First-principles data

## ordered Hg0.25Cd0.75Te [I-42m, no. 121]
hybrid DFT (HSE06) results
calculated Eg (direct): 1.14 eV
calculated energy gap including spin-orbit interaction: 0.85 eV
measured: Hg0.25Cd0.75Te (alloy, F-43m): optical gap = 1.15 eV (film, electrodeposited as x = 0.72, annealed at 300 C with Hg loss, optical absorption)

## RuZr2SrSb [P4/nmm, no. 129]
DFT (r2SCAN) results
density: 6.54 g/cm^3
formation energy with respect to competing phases: 89 meV per atom
E_coh per atom: 5.18 eV/atom
D(EF): 0.41 per eV per atom

## CaCu5-type Co5Y (20-21) surface
DFT (r2SCAN) results
E_vac − EF: 3.79 eV

## Al2Be3ZnAg2Te8 [P1, no. 1]
derived from a search for surface states (r²SCAN+rVV10) results
surface-to-bulk band gap ratio (semilocal DFT): 94 %

## Zr2HfN2Te [P63/mmc, no. 194]
DFT (r2SCAN) results
bulk modulus: 185 GPa

## Ca2Ru2Al2B [I4/mmm], (001) surface
DFT (PBEsol) results
surface energy per unit area: 0.52 J/m²

## Ti6N7 [R-3, no. 148], He interstitial (He_i)
DFT (r2SCAN) results
change in the cell's net magnetic moment due to a single helium interstitial: 0.00 μB

## Ta3CdCaTl3O14 [C2/c, no. 15]
DFT (PBEsol) results
bulk modulus: 141 GPa

## Ca2HfP2Se [P-3m1]
rev-vdW-DF2 results
density: 5.01 g/cm^3
formation energy with respect to competing phases: 38 meV per atom
D(EF): 0.08 per eV per atom

## W2K6O9 [Fm-3m, no. 225]
hybrid DFT (HSE06) results
calculated Eg (direct): 1.89 eV

## pyrochlore Pt2Y2O7
DFT (r2SCAN) results
density: 8.54 g/cm^3
formation energy with respect to competing phases: -120 meV per atom
E_coh per atom: 5.82 eV/atom

## IrRu3 [R-3m, no. 166]
DFT (r2SCAN) results
magnetic moment per atom: 0.00 Bohr magnetons per atom

## ZnCa3O4 [P3121, no. 152]
DFT (r2SCAN) results
magnetic moment per atom: 0.00 Bohr magnetons per atom

## Ta2Ti2CrAlO12 [Cmmm, no. 65]
hybrid DFT (HSE06) results
calculated VBM–CBM gap: 3.64 eV

## Lu3Ba4LiH6O6 [Im-3m, no. 229]
DFT (r2SCAN) results
density: 6.36 g/cm^3
formation energy with respect to competing phases: 49 meV per atom
E_coh per atom: 4.82 eV/atom

## pentatungsten trisilicide [P4/nmm, no. 129]
DFT (r2SCAN) results
average volume per atom: 14.5 Å³ per atom

## Lu2Sr3Si3O12 [Ia-3d, no. 230]
a hybrid's calculation of manganese's light (HSE06 ΔSCF on r²SCAN+U's structure, scaled to measurement) results
emission energy Eem of Mn²⁺: 1.77 eV

## SnBa2B6S12 [R-3, no. 148]
DFT (r2SCAN) results
magnetic moment per atom: 0.00 Bohr magnetons per atom

## HfAu2CaO4 [C2/c, no. 15]
DFT (r2SCAN) results
magnetic moment per atom: 0.00 Bohr magnetons per atom

## Mo8PtCo7Sr16O48 [P-1, no. 2]
r²SCAN+U results
shear modulus: 57 GPa
modulus of elasticity in tension: 151 GPa

## Ag2GeSe2S [Cmc21, no. 36]
hybrid DFT (HSE06) results
calculated Eg (direct): 1.35 eV
calculated energy gap including spin-orbit interaction: 1.05 eV

## V3ScO9 [C2/m, no. 12]
r²SCAN+U results
calculated VBM–CBM gap: 2.72 eV

## ordered Mg0.75Zn0.25O [I4/mmm, no. 139]
hybrid DFT (HSE06) results
calculated Eg (direct): 5.57 eV

## PtSi [I4/mmm]
DFT (r2SCAN) results
bulk modulus: 134 GPa

## ScBaSbS [P4/nmm, no. 129]
r²SCAN+rVV10 results
magnetic moment per atom: 0.00 Bohr magnetons per atom

## TiCoNaO4 [P21/m, no. 11]
DFT (r2SCAN) results
average volume per atom: 11.4 Å³ per atom

## ZrCuCsTe3 [Cmcm, no. 63]
r²SCAN+rVV10 results
shear modulus: 19 GPa
modulus of elasticity in tension: 47 GPa

## Cd11GdO7NS4 [P1, no. 1]
DFT (r2SCAN) results
remark: the magnetic order is undecided
magnetic moment per atom: 0.29 Bohr magnetons per atom

## thorium titanate (11-22) surface [P-31m, no. 162]
DFT (r2SCAN) results
surface energy per unit area: 1.09 J/m²

## Ir2NiCo3 (001) surface [C2/m, no. 12]
DFT (r2SCAN) results
r2SCAN Ead(H2O): -0.46 eV
r2SCAN Ead(NH3): -0.84 eV
r2SCAN adsorption energy difference (H2O minus NH3): 0.39 eV

## SrCaBN2I [R3m]
DFT (r2SCAN) results
density: 3.73 g/cm^3
E_coh per atom: 4.96 eV/atom

## ZnAlON [Pca21]
DFT (r2SCAN) results
average volume per atom: 11.0 Å³ per atom